- monoclinic SrZn₂F₆ [C2/m, No. 12]: DFT (LDA) average volume per atom 13.8 Å3/atom
- orthorhombic KSnH [Ama2, No. 40]: DFT (r2SCAN) average volume per atom 27.7 Å3/atom
- monoclinic Ti₆CoRu₇Al₂ [C2, No. 5]: DFT-PBEsol average volume per atom 13.7 Å3/atom
- monoclinic Mg₂CdSc₆In₃ [C2/m, No. 12]: BEEF-vdW average volume per atom 22.7 Å3/atom
- orthorhombic ZrPd₈ [Immm, No. 71]: SOGGA average volume per atom 14.9 Å3/atom
- orthorhombic La₃Al₃Si [Imm2, No. 44]: DFT (r2SCAN) average volume per atom 27.0 Å3/atom
- orthorhombic ordered In₀.₂Ga₀.₈P₀.₈Sb₀.₂ [Imm2, No. 44]: PET-OMat-S (machine-learned potential) average volume per atom 23.4 Å3/atom
- orthorhombic V₃CrMn [Cmcm, No. 63]: PET-OMat-S (machine-learned potential) average volume per atom 12.3 Å3/atom
- orthorhombic ordered In₀.₇₅Ga₀.₂₅Sb₀.₅As₀.₅ [Amm2, No. 38]: DFT (r2SCAN) average volume per atom 31.9 Å3/atom
- trigonal In₂Se [P3̄m1, No. 164]: PET-MAD-S 1.6 (machine-learned potential) average volume per atom 28.0 Å3/atom
- monoclinic ordered In₀.₂Al₀.₂Ga₀.₆Sb [Cm, No. 8]: DFT (r2SCAN) average volume per atom 30.2 Å3/atom
- YScGe4 [P2/c]: DFT-PBEsol average volume per atom 20.2 Å3/atom
- tetragonal TiAuAl [I4mm, No. 107]: MACE-MPA-0 (machine-learned potential) average volume per atom 16.3 Å3/atom
- SnPt3S8 [P-3m1]: PET-MAD-S 1.6+D3(BJ) (machine-learned potential) average volume per atom 19.7 Å3/atom
- hexagonal Sc₃Pd₂In₃ [P6̄2m, No. 189]: DFT (r2SCAN) average volume per atom 20.3 Å3/atom
- triclinic SiO₂ [P1, No. 1]: DFT-PBEsol average volume per atom 17.2 Å3/atom [experiment: volume 14.74 Å³/atom (diffraction)]
- orthorhombic ordered CuGa₀.₅Al₀.₅Te₂ [Fmm2, No. 42]: PET-OMAD-S (machine-learned potential) average volume per atom 27.0 Å3/atom
- monoclinic HfTaSe₂Te₂ [C2/m, No. 12]: r2SCAN+D3(BJ)-ATM average volume per atom 26.4 Å3/atom
- orthorhombic ZrSiO₄ [Pmn2₁, No. 31]: SevenNet-0 (machine-learned potential) average volume per atom 11.4 Å3/atom [experiment: ZrSiO4 (I41/amd): volume 10.86 Å³/atom (diffraction)]
- orthorhombic SrCaMgAsSb [Cmc2₁, No. 36]: hybrid DFT (HSE06) average volume per atom 29.6 Å3/atom
- tetragonal Zr₅Ti₄Ir₄ [I4/m, No. 87]: PET-OMat-S (machine-learned potential) average volume per atom 18.9 Å3/atom
- hexagonal InAl₂C [P6₃/mmc, No. 194]: PET-OMAD-S (machine-learned potential) average volume per atom 14.7 Å3/atom
- tetragonal ordered MgSe₀.₅Te₀.₅ [I4̄2d, No. 122]: DFT (r2SCAN) average volume per atom 29.8 Å3/atom
- orthorhombic TaV₄Ni [Cmmm, No. 65]: DFT-PBEsol average volume per atom 13.3 Å3/atom
- LiGaO2 [I-42d]: DFT (r2SCAN) average volume per atom 10.7 Å3/atom [experiment: LiGaO2 (Pna21): volume 10.75 Å³/atom (diffraction)]
- IrNi6Cu3Ag2 [Immm]: DFT (r2SCAN) (remark: doubtful) average volume per atom 12.2 Å3/atom
- cubic Cs₃CoH₆ [Fm3̄m, No. 225]: DFT-PBEsol average volume per atom 16.8 Å3/atom
- monoclinic EuSnF₇ [P2₁, No. 4]: DFT (r2SCAN) average volume per atom 15.6 Å3/atom [experiment: volume 15.08 Å³/atom (293 K, diffraction)]
- monoclinic Mg₃Y₂Lu₂Co₂ [P2/m, No. 10]: hybrid DFT (HSE06) average volume per atom 23.4 Å3/atom
- tetragonal ordered Al₂Sn₀.₅Si₀.₅Se [I4̄, No. 82]: DFT-PBEsol average volume per atom 24.9 Å3/atom
- trigonal Mg₃IrCu₂ [P3̄m1, No. 164]: DFT-PBEsol average volume per atom 14.8 Å3/atom
- orthorhombic WPt₂ [Cmcm, No. 63]: EAM (force field) average volume per atom 16.2 Å3/atom